Computed values

Co8Al16B (F-43m), no spin; r2SCAN; enthalpy of formation: -0.4 eV per atom
ZnAlAsSe (Pmn2_1, #31); HSE06; enthalpy of formation: -0.7 eV per atom
CdZnSi2P4 (I-4, #82), N interstitial; r²SCAN, against HSE06's band edges; donor ionization energy ΔE_D from the conduction band edge: 1.44 eV; acceptor ionization energy: 1.26 eV; trap depth of the deepest defect level, relative to the nearest band edge: 0.87 eV
gamma-GaSe; QSGW with the vertex; vertex-corrected QSGW band gap: 2.21 eV; minimum direct band gap from QSGW with vertex corrections: 2.27 eV [expt.: band gap = 2.1 eV (Photoluminescence), band gap = 2.0 eV]
Mg2SnGeP4 (I-4, #82), Cu on the Sn site; the study of a defect (r²SCAN, against HSE06's band edges, with one trapped carrier's self-interaction removed); defect formation enthalpy at mid-gap E_F under the growth conditions most favourable to the defect: 2.51 eV; defect formation energy at mid-gap on the lowest-energy site under the most favorable growth conditions: 2.51 eV
tetragonal LaBiOS2; r²SCAN+D4; calculated density: 6.23 g/cc; ΔE vs. competing phases: -4 meV atom⁻¹
Zn2Sn2Sb3N (C2, #5); r²SCAN+rVV10; bulk modulus: 62 GPa
Ba8Ti3Nb4O24(11-20) slab (P3m1, #156); r2SCAN (remark: a learned potential puts a cut that couldn't be used 0.31 J/m² lower); electron affinity (semilocal DFT): 3.67 eV; ionization potential (semilocal DFT): 6.17 eV
Mg4Ag3Tl (P4/mmm), (104) surface; r2SCAN; vacuum work function: 4.0 eV
marcasite-type RuP2; an optimally tuned hybrid (PBE-based, with a spin-orbit correction); calculated difference between the minimum direct gap and the fundamental gap with the optimally tuned hybrid functional: 0.55 eV
raspite (PbWO4); HSE06; calculated minimum direct band gap: 3.95 eV [expt.: optical gap = 3.75 eV (6 K, exciton band from reflectance with Kramers-Kronig analysis)]
Nb36ZnGa17C18 (P-6m2, #187); r2SCAN; net spin moment: 0.0 μ_B/atom